Calculated properties

Task: estimate the r2SCAN-L result for Ba2Mg2Pd3Ag12 (space group #166).
Answer: total magnetic moment per atom 0.00 μB/atom

Q: What does r2SCAN+rVV10 give for Cu2CdSiSe2S2 (space group Pmn21)?
A: The formation enthalpy is -0.54 eV per atom.

Q: What does r2SCAN give for a (120)-oriented surface of Ba3ZnO4 (space group #26)?
A: The surface energy σ is 0.58 J/m².

Q: What does r2SCAN give for Cu23O12 (space group P-1)?
A: The total magnetic moment per atom is 0.00 μB/atom.

Q: What does r2SCAN+rVV10 give for Rb2VSe3 (space group Fmmm)?
A: The total magnetic moment per atom is 0.00 μB/atom.

Q: What does r2SCAN give for ScPtAl (space group #62)?
A: The current spin polarisation (positive for majority spin) is 0.00 %, the minimum plasma frequency over all directions is 2.83 eV, the ω_p (maximum over directions) is 4.23 eV, the ρλ product is 17.9 10⁻¹⁶ Ω m², the product of bulk resistivity and mean free path along the most favourable axis is 14.8 10⁻¹⁶ Ω m² and the ρ × λ (worst-case axis) is 29.9 10⁻¹⁶ Ω m².

Q: What does r2SCAN+rVV10 give for a (0001)-oriented surface of YSi3 (space group #187)?
A: The WF is 4.59 eV.

Q: What does r2SCAN+rVV10 give for MgGa4As2S4 (space group #122)?
A: The atomic volume is 22.1 A^3/atom.

Q: What does r2SCAN give for NdMo6As2S6 (space group #148)?
A: The atomic volume is 19.0 A^3/atom.

Q: What does r2SCAN+rVV10 give for Ti2O3F2 (space group #65)?
A: The formation enthalpy is -3.48 eV per atom.

Q: What does r2SCANh give for BaZn7Sc16O32 (space group P-43m)?
A: The theoretical band-gap energy is 4.93 eV.

Task: estimate the r2SCAN result for MgAl2O4 (space group P4122).
Answer: theoretical density 3.64 g/cm³ and cohesive energy 6.13 eV per atom
Experimentally, MgAl2O4 (Fd-3m) has a cohesive energy of 6.101 eV per atom. Experimentally, MgAl2O4 (spinel, Fd-3m) has a density of 3.58 g/cm³.

Task: estimate the r2SCAN result for Pd4AgZnI (space group #123).
Answer: theoretical density 9.56 g/cm³, cohesive energy 3.24 eV per atom and total DOS at the Fermi energy 0.627 per eV per atom

Task: estimate the r2SCAN result for Hf2IrPdSnAs (space group #160).
Answer: theoretical minimum direct band gap 0.45 eV

Task: estimate the r2SCAN result for a (110)-oriented surface of Ba2ZnN2 (space group #139).
Answer: CH4 adsorption energy ΔE_ads in the molecular state from r2SCAN -0.15 eV

Q: What does HSE06 give for Cs3K3Ge4O (space group #186)?
A: The theoretical band-gap energy is 1.73 eV.

Task: estimate the r2SCAN result for Co4GeP3 (space group #11).
Answer: E_compound − E_competing phases 5 meV/atom and total DOS at the Fermi energy 0.32 per eV per atom

Q: What does r2SCAN+rVV10 give for HfSiSe (space group #139)?
A: The incompressibility is 63 GPa.

Q: What does r2SCAN+U give for a (100)-oriented surface of LTT La2NiO4 (on: anion)?
A: The H adsorption energy at an anion site is -0.05 eV.

Task: estimate the HSE06 result for B-Ta2O5.
Answer: theoretical minimum direct band gap 5.00 eV
In experiments on Ta2O5 (Amm2), the band gap is 4.0 eV (powder, diffuse reflectance).

Q: What does r2SCAN give for NaPd4Si4 (space group I422)?
A: The incompressibility is 119 GPa.

Task: estimate the r2SCAN result for Mn3TiN4 (space group #139).
Answer: theoretical density 5.93 g/cm³, E_compound − E_competing phases 19 meV/atom, cohesive energy 5.10 eV per atom and total DOS at the Fermi energy 0.31 per eV per atom

Task: estimate the HSE06 result for LaInS2 (space group #166).
Answer: N_v*K* for holes (HSE06) 1.1, HSE06 hole effective mass along the lightest direction 0.23 m_e, largest eigenvalue of the HSE06 hole effective mass tensor 0.55 m_e, minimum same-k energy spacing between the topmost valence band and the next near the valence band maximum in HSE06 1.60 eV, assured N_v*K* for holes (HSE06) 1.1 and assured DOS mass m_d* for holes from HSE06 0.39 m_e

Q: What does r2SCAN give for BaTi3O7 (space group C2/c)?
A: The incompressibility is 124 GPa.